Compound  Space group  System  Functional  Result  observed
GaS  Pnma  -  r2SCAN  mean atomic volume 23 Å3/atom  GaS (P63/mmc): volume 21.57 Å³/atom (diffraction)
Bi4Sn7Te13  P-1  -  r2SCAN+rVV10  total magnetic moment per atom 0.0 μB per atom  -
Ca3CoHf5O28SnTi5Y  No. 1  -  HSE06  computed Eg 4.1 eV  -
N2Nb2O6TiZr  No. 2  -  Meep, on r2SCAN with the gap of HSE06  flat-lens zone efficiency at λ = 532 nm 72 %  -
BaIr2Sn2  No. 129  -  SCAN  formation enthalpy -0.5 eV/atom  -
AuLaO2  No. 166  -  r2SCANh  static dielectric constant κ 12  -
Cs2Se2Te (110) surface  No. 36  -  r2SCAN+rVV10  surface energy 0.3 J/m²  -
CuLuTe2  No. 156  temperature: 900, bands: hse06, carriers: electrons, doping: 19  strained cells' levels (r2SCAN, without spin-orbit coupling)  CBM deformation potential E_def 1.1 eV  -